DFT results

1. MgHg2Se2Te (Imm2): DFT-r2SCAN formation enthalpy -0.6 eV atom⁻¹
2. B3Ga4P7 (R3m): r2SCAN+D3(BJ)-ATM calculated VBM–CBM gap 0.8 eV
3. As3Ga3InSb (Amm2), P = 2 GPa: r2SCAN+D3(BJ) V/N 25 A^3/atom
4. Al2GaN4Y (Pmm2), under uniaxial strain of +3.6% in the [010] direction: DFT-PBEsol E_strained − E_unstrained 4.973 meV per atom, uniaxial stress σ (positive in tension) 3.366 GPa
5. AgMgY2 (Fm-3m): DFT-PBEsol V/N 25 A^3/atom
6. BaCaSr2Te4 (P2/m), (100) biaxial strain, ε = -0.5%: DFT-r2SCAN d_max from Te to its first coordination shell 3.419 Å, out-of-plane strain normal to (100) 0.439 %
7. Al3GaN4 (C2/m), (001) biaxial strain, ε = -1.5%: PET-MAD-S 1.6 (machine-learned potential) V/N 8 A^3/atom
8. AlScZr2 (I-4m2): M06-SX calculated VBM–CBM gap 0.0 eV
9. In2N6Sc3Y (P3m1), +4.5% biaxial strain in (10-10), no Poisson relaxation: r2SCAN+D3(BJ)-ATM+SOC E_strained − E_unstrained 67.41 meV per atom, mean in-plane stress (negative in compression) 17.67 GPa
10. GeSSe (Cc): DFT-PBEsol θD^el 198.0 K
11. Mg2As2O7 (C2/m), at 15 GPa: DFT-PBEsol V/N 11 A^3/atom [expt.: Mg2As2O7 (C2/m) at ambient pressure: volume = 11.77 Å³/atom (diffraction)]
12. Cd5ZnTeS3Se2 (Cm): DFT-PBEsol polycrystalline shear modulus in the Voigt-Reuss-Hill approximation 16.57 GPa, Hill Young's modulus EH 45.13 GPa, frequency of the highest optical mode at Γ in the computed cell 293.1 cm⁻¹, Cd5ZnS4Se2–Cd5ZnTe4Se2 mixing energy (Cm endmembers as reference) 22.54 meV per atom, Poisson's ratio (Hill) 0.362, longitudinal wave speed cL in a polycrystal 3.791 km s⁻¹
13. N8Ta5W3 (C2/m): DFT-HSE06 V/N 10 A^3/atom
14. GeSi2 (P-3m1), +0.5% biaxial strain in the (0001) plane: DFT-r2SCAN V/N 21 A^3/atom
15. AlMgY (Imma): AM05 density of states within about 0.2 eV of the Fermi energy 0.820 states/eV per atom
16. Cs2ZrF6 (caesium hexafluorozirconate) (P-3m1): PET-OMat-S (machine-learned potential) V/N 21 A^3/atom [expt.: volume = 19.81 Å³/atom (diffraction)]
17. AsS2 (C2): DSH calculated VBM–CBM gap 2.5 eV
18. Co3Fe2Mn (P4/mmm), +2.4% biaxial strain in (110), no Poisson relaxation: HISS magnetic moment 2.5 μB/atom
19. AlO6RuSr2 (Fm-3m): DFT-HSE06 (remark: not the ground state; without LO-TO splitting) maximum zone-center phonon frequency (no LO-TO splitting) 841 cm⁻¹
20. C4Eu3Fe4La (I4mm): HISS calculated VBM–CBM gap 0.0 eV
21. AsGeRh2Y (I4mm): DFT-r2SCAN density of states within about 0.2 eV of the Fermi energy 0.553 states/eV per atom
22. Ag2Ga2S3Te (C2), (001) biaxial strain, ε = -3%: DFT-HSE06 d_max from Te to its first coordination shell 2.784 Å, out-of-plane strain normal to (001) 3.057 %
23. Br2CaF2Sr (P-1): DFT-HSE06 calculated smallest direct gap 5.967 eV
24. CsK2RbAu2P2 (Pm), +2% biaxial strain in the (001) plane: DFT-PBEsol E_strained − E_unstrained 1.444 meV per atom, mean in-plane stress (negative in compression) 0.374 GPa